First-principles data

## trigonal Zr3NiCu2Al3 (P31m, no. 157), substitutional Zn on the Cu site (ZnCu), 1 in 6
LDA results
density of states within about 0.4 eV of the Fermi level: 0.539 states/eV per atom

## SnSb4Se7 (P-3m1), P substituting for Se (site 4 of 4), 1 in 28
HSE06 results
computed gap between filled and empty levels: 0.000 eV

## trigonal Hf4PtSe6Te4 (P3m1, no. 156), neutral antisite Pt on the Se sublattice (PtSe) (site 4 of 6), 45-atom cell, from the pure elements
SevenNet-0 (machine-learned potential) results
remark: doubtful: it includes the strain energy of another functional's geometry
defect formation energy: 2.17 eV

## Sr2BN2F (Pnma), Al substituting for B, 12.5% Al
PBEsol results
computed widest gap near the Fermi level: 1.974 eV
computed gap between filled and empty levels: 1.974 eV

## monoclinic Hf2TiSnTe6S2 (P2/m, no. 10)
HSE06+D3(BJ) results
computed band gap: 0.00 eV

## tetragonal ScRhGa5 (P4/mmm, no. 123), substitutional Pd on the Rh site (PdRh), 1 in 4
r²SCAN+rVV10 results
substitution energy: 0.55 eV

## (1 0 0) orthorhombic ordered PbSe0.5Te0.5 surface (Pmmn, no. 59), 13.3 Å film
r2SCAN results
computed band gap: 0.96 eV
expt.: bulk PbSe0.5Te0.5 (alloy, Fm-3m): band gap = 0.3 eV (300 K, optical gap)

## (1 0 0) tetragonal ScMnSi surface (P4/nmm, no. 129), 9.4 Å film
PBEsol results
surface energy: 2.13 J/m2

## tetragonal MnFe9CoPt (P4mm, no. 99), substitutional Al on the Fe site (AlFe) (site 2 of 6), 1 in 18
r²SCAN+rVV10 results
remark: doubtful
net spin moment of the cell: 58.53 μB

## monoclinic AgPd2AuO4 (P2/m, no. 10), substitutional N on the O site (NO) (3-fold site), 1 in 12
PBEsol results
remark: doubtful: it relaxed to a cell whose proportions differ from the given one's by over 8%
substitution energy: 2.59 eV

## TiNbV4 (F-43m)
r2SCAN results
lattice constant a: 7.095 Å

## VSCl (C2/m), sheet, 1 layer
rVV10 results
cleavage energy: 0.36 J/m2

## hexagonal YNi2In (P63/mmc, no. 194)
HSE06 results
density of states within about 0.4 eV of the Fermi level: 0.485 states/eV per atom

## orthorhombic Zr3PtN (Cmcm, no. 63)
PET-OMAD-S (machine-learned potential) results
shear modulus (Hill average): 68.06 GPa
Young's modulus (Hill average): 179.1 GPa
Poisson's ratio (Hill average): 0.316
longitudinal speed of sound in a polycrystal: 5.125 km/s
transverse speed of sound in a polycrystal: 2.660 km/s
elastic Debye temperature: 347.0 K

## orthorhombic Zr3Ni4Sb2As2 (Fmm2, no. 42), neutral antisite Ni on the Zr sublattice (NiZr) (10-fold site), 33-atom cell, from the pure elements
PBEsol results
remark: doubtful: it relaxed to a cell whose proportions differ from the given one's by over 8%
defect formation energy: 3.85 eV

## (1 1 0) tetragonal Zr2Ni2GaSb surface (I-42d, no. 122), 6.3 Å film
LDA results
remark: doubtful: it includes the strain energy of another functional's geometry
surface energy: 2.12 J/m2

## B1 PuS
rVV10 results
volume: 23.0 Å³/atom
expt.: volume = 21.27 Å³/atom (diffraction)

## (0 0 1) wolframite-type GaNbO4 surface, 12.4 Å film
HISS+SOC results
computed smallest direct gap: 5.087 eV

## tetragonal CsNaSe (P4/nmm, no. 129), neutral Na-site vacancy (VNa), 24-atom cell, from the pure elements
vdW-DF-cx results
remark: doubtful: it includes the strain energy of another functional's geometry
defect formation energy: 2.67 eV

## monoclinic ordered In0.875Ga0.125P (Cm, no. 8)
HSE06 results
computed widest gap near the Fermi level: 1.419 eV
computed gap between filled and empty levels: 1.419 eV

## hexagonal Zr2Cr3Si (P63/mmc, no. 194), substitutional Ti on the Cr site (TiCr), 1 in 18
MACE-MPA-0 (machine-learned potential) results
substitution energy: 0.09 eV

## tetragonal Ba2YAg3Bi4 (P-4m2, no. 115), neutral antisite Y on the Ba sublattice (YBa), 30-atom cell, from the pure elements
PET-OMat-S (machine-learned potential) results
defect formation energy: 1.59 eV

## monoclinic Hf2VSe3Te3 (Cm, no. 8), atomically thin sheet, 2 layers
r²SCAN+D3(BJ) results
mean distance to the nearest neighbour: 2.671 Å
height between the outermost atoms: 10.27 Å
mean spacing of the layers: 6.654 Å

## Sr2MgAu, (110)-oriented film, about 8 Å thick (on the ordered crystal's own axes)
HSE06 results
remark: doubtful
density of states within about 0.2 eV of the Fermi level: 0.757 states/eV per atom